Calculated properties

* SrLi4Ge3 (P4/mmm, no. 123), using the SrMg4Ge3 cell parameters: MS-PBEl calculated band gap 0.00 eV
* K2I3BrF2 (I4mm, no. 107): HISS calculated band gap 2.41 eV
* Co2IrAl4 (R-3m): DFT-r2SCAN volume 13.4 Å³ per atom
* Bi4Ge3O12 (I4/mmm): HSE06+D3(BJ) calculated minimum vertical band gap 3.399 eV [measured: Bi4Ge3O12 (eulytite, I-43d): band gap = 4.1 eV (298 K, approximate value)]
* L12 MnPt3 (Pm-3m, no. 221): SCAN+rVV10 total magnetic moment per atom 1.13 μB/atom [measured: net moment = 1.01 μB/atom (give or take 0.08, on a bulk sample)]
* Ba2PdTe (R-3m, no. 166): DFT (LDA) conduction-band effective mass 0.20 m0
* Zr2Ir3CuSi4 (P-4m2, no. 115), (001) biaxial strain, ε = +2%: MACE-MPA-0 (machine-learned potential) volume 16.0 Å³ per atom
* Co4PdSi5 (P4/m, no. 83): DFT-HSE06 total magnetic moment per atom 0.30 μB/atom